Computed values

When In2Ga5P7 in R3m is calculated with PBEsol, the volume is 22 Å³/atom. When BaMgO2 in P4/mmm is calculated with MACE-MPA-0 (machine-learned potential), the volume is 17 Å³/atom. When Ti2Bi in I4/mmm (at 6 GPa) is calculated with r2SCAN, the volume is 19 Å³/atom. Experimentally, BaTiO3 (Pm-3m) has a volume of 12.87 Å³/atom (diffraction). We ran PBEsol+U on cubic BaTiO3 in Pm-3m and found that its volume is 13 Å³/atom. We ran BEEF-vdW on TlAuSe in P4/nmm (remark: doubtful: it relaxed to a cell whose proportions differ from the given one's by over 8%) and found that its volume is 27 Å³/atom. We ran PBEsol on Mn3Ge in Pm-3m and found that its volume is 12 Å³/atom. We ran SevenNet-l3i5 (machine-learned potential) on RbSr2BiO5 in Immm and found that its volume is 18 Å³/atom. We ran PET-OMat-S (machine-learned potential) on half-Heusler TbPtBi and found that its volume is 26 Å³/atom.